Q: What does HSE06 give for NbS3-I [P-1]?
A: The computed largest energy gap near the Fermi level is 1.109 eV and the computed gap between the highest occupied and lowest unoccupied levels is 1.109 eV.
In experiments on it, the band gap is 1.0 eV (photoconduction edge).

Task: estimate the SevenNet-l3i5 (machine-learned potential) result for the (100) K2MgGeS4 surface [C2] (3.5 Å thick film).
Answer: surface energy per unit area 0.30 J/m^2